First-principles data

hexagonal ZnSe (zinc monoselenide) (P6$_3$/mmc, no. 194) by PET-OMAD-S (machine-learned potential) -> cell volume per atom 19 Å³ per atom [measured: ZnSe (F-43m): volume = 22.55 Å³/atom (diffraction)]
half-Heusler ScPdSb (F-43m), at 1.5 GPa by GW (G₀W₀@PBE) -> calculated band gap E$_g$ 0.5 eV [measured: ScPdSb (F-43m) at ambient pressure: band gap = 0.23 eV]
rhombohedral InBNP (R3m, no. 160) by GGA-PBEsol -> c$_{44}$ 52.42 GPa, Poisson's ratio (Hill) 0.264, aggregate compressional wave velocity V$_P$ 6.780 km/s, v$_t$ (polycrystal) 3.838 km/s, Debye temperature Θ$_D$ from the average sound velocity 530.6 K
layered lithium cobalt dioxide (R$\bar{3}$m, no. 166) by GGA-PBEsol -> average electron effective mass 1.53 m_0
Mo3Ni (Pm-3m) by LDA -> calculated band gap E$_g$ 0.0 eV
YP (Fm-3m) by GGA-PBEsol -> λ$_e$-ph 0.107, electronic mean free path ℓ at 300 K 30.43 nm
hexagonal Ag$_2$CuIn (P$\bar{6}$m2, no. 187) by PET-OMAD-S (machine-learned potential) -> min. optical phonon freq. at Γ (imag. as negative) 66.38 cm⁻¹
tetragonal RuIrGeTi (P4mm, no. 99) by MACE-MPA-0 (machine-learned potential) (remark: doubtful: the cell is unstable against strain in DFT) -> bulk modulus B 227 GPa
hexagonal KZnP (P6$_3$/mmc, no. 194) by LDA -> cell volume per atom 23 Å³ per atom [measured: volume = 24.48 Å³/atom (diffraction)]
ε-ZrH2 (I4/mmm) by PW91 -> DOS within ~0.2 eV of E$_F$ 0.223 states/eV per atom, mean Fermi velocity ⟨v$_F$⟩ 4.122 10⁵ m/s
tetragonal V$_2$TlS$_2$ (I4/mmm, no. 139) by GGA-PBEsol (remark: without LO-TO splitting) -> ω$_{max}$(Γ) 434 cm⁻¹
cubic trilithium antimonide, -0.5% strain applied along the [111] axis by vdW-DF-cx -> cell volume per atom 18 Å³ per atom [measured: unstrained Li3Sb (Fm-3m): volume = 17.75 Å³/atom (diffraction)]
tetragonal Ca$_3$BN$_3$ (P4/mmm, no. 123), -1.2% biaxial strain parallel to (001) by PBE+rVV10L -> elastic strain energy 2.517 meV/atom, mean in-plane stress σ$_∥$ (positive = tensile) -2.254 GPa
wurtzite boron monophosphide by GGA-PBEsol -> energy relative to zinc blende 9.62 meV/atom
cubic Rb$_3$AgBr$_4$ (Pm$\bar{3}$m, no. 221) by r²SCAN (remark: doubtful: it includes the strain energy of another functional's geometry) -> formation enthalpy -1.6 eV per atom
trigonal Ru$_2$Pt (P$\bar{3}$m1, no. 164) by r²SCAN -> basal-plane ρ$_e$-ph at 300 K 8.500 μΩ·cm, phonon-induced electrical resistivity in the c direction at 300 K 16.44 μΩ·cm, λ$_e$-ph 0.563, electronic mean free path ℓ at 300 K 5.504 nm